Calculated properties

| Formula | Symmetry | Case | expt. | Method | Volume [Å³ per atom] |
|---|---|---|---|---|---|
| diamond cubic Si | Fd-3m | - | volume 20.02 Å³/atom (diffraction) | r2SCAN | 20.2 |
| InGaN2 | R3m | +0.5% uniaxial strain along [0001] | - | PET-OMAD-S (machine-learned potential) | 13.5 |
| rock-salt hafnium nitride | - | - | volume 11.53 Å³/atom (diffraction) | SevenNet-0 (machine-learned potential) | 11.7 |
| ordered Mg0.75Zn0.25Te | P-43m | - | - | PBEsol | 31.9 |
| antifluorite sodium sulfide | Fm-3m | - | volume 23.39 Å³/atom (diffraction) | PBEsol | 22.8 |
| rock-salt PbSe | Fm-3m | at 4 GPa | PbSe (Fm-3m) at ambient pressure: volume 28.71 Å³/atom (diffraction) | PBE | 27.9 |
| LiI | Fm-3m | -2% uniaxial strain along [001] | unstrained LiI (Fm-3m): volume 27.00 Å³/atom (diffraction) | PBE | 27.4 |
| zinc-blende ZnS | - | at 10 GPa | ZnS (F-43m) at ambient pressure: volume 19.78 Å³/atom (diffraction) | PBE | 18.0 |